DFT results

formula, space group, theory, volume [Å³/atom], measured
tetragonal InVTi2, "P4/mmm, #123", r2SCAN+rVV10, 17, -
orthorhombic SnIn16Pb7O40, "Fmm2, #42", DFT-r2SCAN, 15, -
tetragonal RhNb2Hf2, "I4/mmm, #139", DFT-PBEsol, 18, -
monoclinic MoFeCa2O6, "P21/c, #14", DFT-r2SCAN, 11, volume 11.52 Å³/atom (diffraction)